Computed values

crystal, symmetry, system, method, remark, result, measured
W2GaC, R3m, -1.2% biaxial strain in the (0001) plane, GGA-PBEsol, -, "near-Fermi-level density of states (DOS, window half-width ≈ 0.2 eV) 0.612 states/eV per atom; mean carrier speed at the Fermi energy 4.086 10⁵ m/s; E_strained − E_unstrained 2.282 meV atom⁻¹; mean in-plane stress σ∥ (positive = tensile) -1.838 GPa", -
GeMn2PrSi, I4mm, -, GGA-PBEsol, -, "near-Fermi-level density of states (DOS, window half-width ≈ 0.2 eV) 1.423 states/eV per atom; spin polarization P close to the Fermi level 64.75 %; maximum spin magnetic moment on a single atom 1.770 μB", -
AgCuAl2, Pmm2, on the lattice of AgCuZn2, GGA-PBEsol, -, "near-Fermi-level density of states (DOS, window half-width ≈ 0.2 eV) 0.200 states/eV per atom; mean carrier speed at the Fermi energy 7.630 10⁵ m/s; unscreened plasma energy averaged over polarisation directions 5.546 eV; direction-averaged ρλ 16.00 10⁻¹⁶ Ω m²", -
CaGaTi, P4/nmm, -, vdW-DF3-opt2, -, "near-Fermi-level density of states (DOS, window half-width ≈ 0.2 eV) 0.838 states/eV per atom", -
Ba2Ga, I4/mcm, -, OFR2, -, "near-Fermi-level density of states (DOS, window half-width ≈ 0.2 eV) 0.968 states/eV per atom", -
MoNb2Rh, Fm-3m, -, AM05, -, "near-Fermi-level density of states (DOS, window half-width ≈ 0.2 eV) 1.051 states/eV per atom; mean carrier speed at the Fermi energy 3.520 10⁵ m/s", -
cubic perovskite FeO3Sr, Pm-3m, "[001] axis strained by +4.5%, remaining dimensions unchanged", GGA-PBEsol, -, "near-Fermi-level density of states (DOS, window half-width ≈ 0.2 eV) 0.225 states/eV per atom; spin polarization P close to the Fermi level -27.58 %; maximum spin magnetic moment on a single atom 2.750 μB; E_strained − E_unstrained 18.35 meV atom⁻¹; σ (uniaxial, tension positive) 11.07 GPa", "FeO3Sr (Pm-3m): ordered moment = 2.96 μB (for Fe, at 2 K, by neutron diffraction, on a single crystal)"
HfSi, P6_3/mmc, -, r²SCAN, -, "near-Fermi-level density of states (DOS, window half-width ≈ 0.2 eV) 0.149 states/eV per atom; unscreened plasma energy averaged over polarisation directions 2.163 eV; Drude plasma frequency for light polarized in the basal plane 1.628 eV; ωp ∥ c 2.957 eV; direction-averaged ρλ 61.74 10⁻¹⁶ Ω m²; ρλ perpendicular to the c-axis 97.16 10⁻¹⁶ Ω m²", -
HfMgSc, P4/nmm, -, r²SCAN-L, -, "near-Fermi-level density of states (DOS, window half-width ≈ 0.2 eV) 0.944 states/eV per atom", -
BCoLaN, P4/nmm, -, r²SCAN+rVV10, -, "near-Fermi-level density of states (DOS, window half-width ≈ 0.2 eV) 0.215 states/eV per atom", -
Mo2PtRh, P4/mmm, -, HSE, -, "near-Fermi-level density of states (DOS, window half-width ≈ 0.2 eV) 0.447 states/eV per atom; mean carrier speed at the Fermi energy 6.565 10⁵ m/s", -
Hf3PTa, Pm-3m, -, SOGGA, -, "near-Fermi-level density of states (DOS, window half-width ≈ 0.2 eV) 0.675 states/eV per atom", -
LiO8, F222, -, DFT-LDA, -, "near-Fermi-level density of states (DOS, window half-width ≈ 0.2 eV) 0.238 states/eV per atom", -
S5SeSn2V, P3m1, -, DFT-LDA, -, "near-Fermi-level density of states (DOS, window half-width ≈ 0.2 eV) 0.303 states/eV per atom; spin polarization P close to the Fermi level 89.06 %; maximum spin magnetic moment on a single atom 1.123 μB", -
SeTeY2, R3m, -, HSE, -, "near-Fermi-level density of states (DOS, window half-width ≈ 0.2 eV) 0.108 states/eV per atom", -
B3InP3Sb, R3m, -, SOGGA, -, "near-Fermi-level density of states (DOS, window half-width ≈ 0.2 eV) 0.198 states/eV per atom", -
AuCo2Fe2Ti, Imm2, -, MVS, doubtful, "near-Fermi-level density of states (DOS, window half-width ≈ 0.2 eV) 0.606 states/eV per atom; spin polarization P close to the Fermi level -34.66 %; maximum spin magnetic moment on a single atom 2.786 μB", -
AuIn2Pt, P-3m1, -, vdW-DF-cx, -, "near-Fermi-level density of states (DOS, window half-width ≈ 0.2 eV) 0.379 states/eV per atom; mean carrier speed at the Fermi energy 9.760 10⁵ m/s", -
Cu3W4, P6/mmm, lattice fixed to that of Nb4Cu3, GGA-PBEsol, -, "near-Fermi-level density of states (DOS, window half-width ≈ 0.2 eV) 0.898 states/eV per atom", -
Hf2N2VZr, Pm, -, rMS-RPBEl, -, "near-Fermi-level density of states (DOS, window half-width ≈ 0.2 eV) 0.460 states/eV per atom", -
W, Pm-3n, -0.5% uniaxial strain along [110], r²SCAN, -, "near-Fermi-level density of states (DOS, window half-width ≈ 0.2 eV) 0.285 states/eV per atom; E_strained − E_unstrained 0.416 meV atom⁻¹; σ (uniaxial, tension positive) -1.669 GPa", -
CN2Ta6, P312, -, vdW-DF3-opt2, -, "near-Fermi-level density of states (DOS, window half-width ≈ 0.2 eV) 0.300 states/eV per atom", -
CaLuS2, P4/mmm, -, LAK, -, "near-Fermi-level density of states (DOS, window half-width ≈ 0.2 eV) 0.272 states/eV per atom; mean carrier speed at the Fermi energy 8.231 10⁵ m/s", -
CoGeIrMn, F-43m, pressurized to 12 GPa, WC, -, "near-Fermi-level density of states (DOS, window half-width ≈ 0.2 eV) 0.265 states/eV per atom; mean carrier speed at the Fermi energy 5.774 10⁵ m/s; spin polarization P close to the Fermi level 95.07 %; maximum spin magnetic moment on a single atom 3.173 μB", -
MnTaTe4, P2/m, -, vdW-DF-cx, -, "near-Fermi-level density of states (DOS, window half-width ≈ 0.2 eV) 0.531 states/eV per atom; spin polarization P close to the Fermi level 22.21 %; maximum spin magnetic moment on a single atom 3.691 μB", -
SiGe, R3, at 5 GPa, GFN1-xTB (tight binding), -, "near-Fermi-level density of states (DOS, window half-width ≈ 0.2 eV) 0.122 states/eV per atom", -
MgCoGe, P4/nmm, -0.75% biaxial strain in the (001) plane, rev-vdW-DF2, -, "near-Fermi-level density of states (DOS, window half-width ≈ 0.2 eV) 0.581 states/eV per atom; E_strained − E_unstrained 0.757 meV atom⁻¹; mean in-plane stress σ∥ (positive = tensile) -1.296 GPa", -
C2Mo3N3Ta2, P-6m2, -, r²SCAN+D3(BJ), -, "near-Fermi-level density of states (DOS, window half-width ≈ 0.2 eV) 0.269 states/eV per atom", -
Sn2GeSi, Pmm2, at 1 GPa, optB88-vdW, -, "near-Fermi-level density of states (DOS, window half-width ≈ 0.2 eV) 0.063 states/eV per atom", -
AlHfN4W2, P3m1, -, HSE, -, "near-Fermi-level density of states (DOS, window half-width ≈ 0.2 eV) 0.448 states/eV per atom", -
In2TaTi3, P4/mmm, pressurized to 5 GPa, GGA-PBEsol, -, "near-Fermi-level density of states (DOS, window half-width ≈ 0.2 eV) 0.682 states/eV per atom", -
1T-NbSe2, -, -, rVV10, -, "near-Fermi-level density of states (DOS, window half-width ≈ 0.2 eV) 0.647 states/eV per atom; mean carrier speed at the Fermi energy 4.280 10⁵ m/s", -